DFT results

[r2SCAN meta-GGA] Ti4WAu3 (space group P4/mmm): CIELAB lightness = 79, CIE 1976 a* coordinate = -1, CIELAB b* = 7, C*_ab = 7
[r2SCAN meta-GGA] Ta2AuC (space group #166): incompressibility = 229 GPa
[r2SCAN+U] FeAlF6 (space group R-3): mean-field critical temperature = 5.8 K, asymptotic Curie temperature = -12 K
[r2SCAN meta-GGA] Ba2SrTe3 (space group P-3m1): r2SCAN E_g w/o SOC = 1.97 eV
[r2SCAN meta-GGA] Cr2Mn21C6 (space group #1) (remark: metallic, and in good metals electrons carry most of the heat): Pugh ratio (K/G) = 1.29, longitudinal wave velocity = 5.99 km/s, shear-wave speed c_s = 3.70 km/s, average speed of sound = 4.08 km/s, Debye temperature T_D = 553 K, minimum lattice thermal conductivity = 1.5 W/(m K)
[r2SCAN meta-GGA] Gd2FeC2 (space group #12): net spin moment = 0.0 μ_B/atom
[r2SCAN shifted to the HSE06 gap] NaZnHP2O7 (space group #2): direct optical absorption onset E_onset at 1 μm⁻¹ = 7.45 eV, calculated absorption onset energy minus bandgap = 0.64 eV, direct optical absorption onset E_onset at 10 μm⁻¹ = 8.41 eV, coefficient of direct absorption for 589 nm light = 0.00 per μm, ideal solar cell efficiency η (thickness L = 0.5 μm, direct absorption) = 0.0 %
[r2SCAN+rVV10] TaOSCl7 (space group Pnma): Cl 3p electron count per atom (filled states) = 5.2, centroid of the occupied Cl 3p PDOS (E_VBM = 0) = -1.74 eV
[r2SCAN shifted to the HSE06 gap with spin–orbit coupling] TlAlI4 (space group P21/c): 589 nm refractive index for polarization 23° off the c-axis = 2.19, refractive index along the b axis at 589 nm = 2.19, n(589 nm) at 17° from the a axis = 2.21
[r2SCAN+U] CsMnF4 (space group #85): local magnetic moment on Mn = 3.29 μB; vs measured: ordered moment 4 μB (for Mn, 2.2 K, neutron powder diffraction)
[r2SCAN+rVV10] Ca2TeI2 (space group #166): electron effective mass m_n* (density of states) = 3.3 mₑ, conduction band effective density of states N_c at 300 K = 1.5e+20 cm^-3, energy separation to the next conduction band = 1.16 eV, effective hole mass = 1.0 mₑ, density-of-states mass m_d* for holes = 2.2 mₑ, N_v at 300 K = 8.4e+19 cm^-3
[r2SCAN meta-GGA] WCoP (space group #11): mean atoms-in-molecules (AIM) charge on W = 0.89 e, mean atoms-in-molecules (AIM) charge on Co = -0.04 e, mean atoms-in-molecules (AIM) charge on P = -0.86 e
[r2SCAN meta-GGA] YFeCo2 (space group #166): intraband plasma frequency = 3.02 eV, root-mean-square Fermi velocity = 2.89 ×10⁵ m/s, interconnect figure of merit ρλ = 18.2 ×10⁻¹⁶ Ω m², ħω_p,min = 2.76 eV, largest principal plasma frequency = 3.14 eV, product of bulk resistivity and mean free path (ρ_0λ) along the optimal axis = 17.5 ×10⁻¹⁶ Ω m²
[r2SCAN meta-GGA] Pd3Pt12Ga (space group #123): g(E_F) = 1.34 per eV per atom
[r2SCAN meta-GGA] Mn2Si (space group I4/mmm): Mn 3d electron count per atom (filled states) = 5.9, occupied Mn 3d band centre relative to E_F = -2.96 eV, Si 3p electron count per atom (filled states) = 3.0, occupied Si 3p band centre relative to E_F = -5.55 eV
[r2SCAN meta-GGA] Ti4IrSb2 (space group #140): Ti 3d electron count per atom (filled states) = 2.9, occupied Ti 3d band centre relative to E_F = -1.86 eV, Ir 5d electron count per atom (filled states) = 7.9, occupied Ir 5d band centre relative to E_F = -3.85 eV, Sb 5s electron count per atom (filled states) = 1.6, occupied Sb 5s band centre relative to E_F = -9.91 eV
[r2SCAN+rVV10] VSbSe4 (space group C2/m): density-of-states mass m_d* for holes = 1.1 mₑ, N_v at 300 K = 2.8e+19 cm^-3, energy separation to the next valence band of the same spin = 0.02 eV
[r2SCAN meta-GGA] LiRuAs (space group #129): unscreened intraband plasma energy = 3.15 eV, smallest eigenvalue of the unscreened plasma frequency tensor = 1.02 eV, energy of the lowest plasmon mode = 20.06 eV, solar-weighted absorptance of an optically thick sample = 56 %, visible light transmittance of a 10 nm film = 21 %, spectral width of the hyperbolic regime = 0.21 eV
[r2SCAN meta-GGA] Hf2S (space group #194) (remark: metallic, and in good metals electrons carry most of the heat): electronic contribution to the thermal conductivity at 300 K (Wiedemann–Franz law) = 17 W/(m K), Pugh ratio (K/G) = 1.72, longitudinal wave velocity = 4.72 km/s, shear-wave speed c_s = 2.70 km/s, average speed of sound = 3.00 km/s, Debye temperature T_D = 332 K, minimum lattice thermal conductivity = 0.78 W/(m K)
[r2SCAN meta-GGA] LaRh5Sb2 (space group Immm): 5d-projected local density of states at the Fermi level per eV per lanthanum atom = 0.49, 4f-projected local density of states at the Fermi level per eV per lanthanum atom = 0.074, 4d-projected local density of states at the Fermi level per eV per rhodium atom = 0.72, 5s-projected local density of states at the Fermi level per eV per antimony atom = 0.053, 5p-projected local density of states at the Fermi level per eV per antimony atom = 0.27
[r2SCAN meta-GGA] Zr6NiRu5 (space group #71): 11 component of the elastic stiffness tensor in Voigt notation = 279 GPa, 12 component of the elastic stiffness tensor in Voigt notation = 114 GPa, 13 component of the elastic stiffness tensor in Voigt notation = 146 GPa, 22 component of the elastic stiffness tensor in Voigt notation = 316 GPa, 23 component of the elastic stiffness tensor in Voigt notation = 114 GPa, 33 component of the elastic stiffness tensor in Voigt notation = 280 GPa
[r2SCAN meta-GGA] CeRuSn (space group C2/m): g(E_F) = 0.60 per eV per atom
[r2SCAN meta-GGA] Er11In6Si4 (space group #139): Er 5d electron count per atom (filled states) = 2.0, occupied Er 5d band centre relative to E_F = -1.92 eV, In 5s electron count per atom (filled states) = 1.1, occupied In 5s band centre relative to E_F = -5.63 eV, In 5p electron count per atom (filled states) = 2.4, occupied In 5p band centre relative to E_F = -2.08 eV
[r2SCAN+rVV10] K4Y3BiSe8 (space group R-3m): mean atoms-in-molecules (AIM) charge on K = 0.80 e, mean atoms-in-molecules (AIM) charge on Y = 1.98 e, mean atoms-in-molecules (AIM) charge on Bi = 1.21 e, mean atoms-in-molecules (AIM) charge on Se = -1.29 e
[r2SCAN meta-GGA] Ca2FeIr4Si3 (space group P-4m2): 11 component of the elastic stiffness tensor in Voigt notation = 258 GPa, 12 component of the elastic stiffness tensor in Voigt notation = 111 GPa, 13 component of the elastic stiffness tensor in Voigt notation = 124 GPa, 33 component of the elastic stiffness tensor in Voigt notation = 242 GPa, 44 component of the elastic stiffness tensor in Voigt notation = 63.8 GPa, 66 component of the elastic stiffness tensor in Voigt notation = 89.3 GPa
[r2SCAN+rVV10] Cs3Zn(NO3)I4 (space group #62): CBM effective mass = 17.00 mₑ
[r2SCAN+rVV10] Pt2PoSe3 (space group C2/m): Pt 5d electron count per atom (filled states) = 8.5, occupied Pt 5d band centre relative to E_F = -4.23 eV, Po 6p electron count per atom (filled states) = 3.9, occupied Po 6p band centre relative to E_F = -3.51 eV, Se 4p electron count per atom (filled states) = 4.3, occupied Se 4p band centre relative to E_F = -3.67 eV
[r2SCAN meta-GGA] Ag2V3PoS6 (space group P-62m): minimum V–S interatomic distance = 2.36 angstrom, minimum Ag–S interatomic distance = 2.59 angstrom, minimum Po–S interatomic distance = 2.70 angstrom
[r2SCAN meta-GGA] TaNi5Cu2 (space group #139): spectral width of the hyperbolic regime = 0.00 eV, average interband dielectric loss factor ε″ over the 800–2500 nm band = 50
[r2SCAN+U shifted to the HSE06 gap] FeScIrO6 (space group #163): calculated absorption onset energy minus bandgap = 0.39 eV, direct optical absorption onset E_onset at 10 μm⁻¹ = 1.89 eV, coefficient of direct absorption for 589 nm light = 23 per μm, ideal solar cell efficiency η (thickness L = 0.5 μm, direct absorption) = 21.2 %
[r2SCAN meta-GGA] Ca2Ir2Sn (space group #71): imaginary part of the interband dielectric function at 0.5 eV = 21, imaginary part of the interband dielectric function at 0.75 eV = 13, imaginary part of the interband dielectric function at 1 eV = 15, imaginary part of the interband dielectric function at 1.25 eV = 13, imaginary part of the interband dielectric function at 1.5 eV = 14, imaginary part of the interband dielectric function at 2 eV = 16
[r2SCAN meta-GGA] MgZrPd2Ag2In2 (space group #115): optical absorption per unit volume of a small spherical particle in water between 400 and 700 nm = 16 μm²/μm³, optical absorption per unit volume of a small spherical particle in water between 700 and 1350 nm = 6.1 μm²/μm³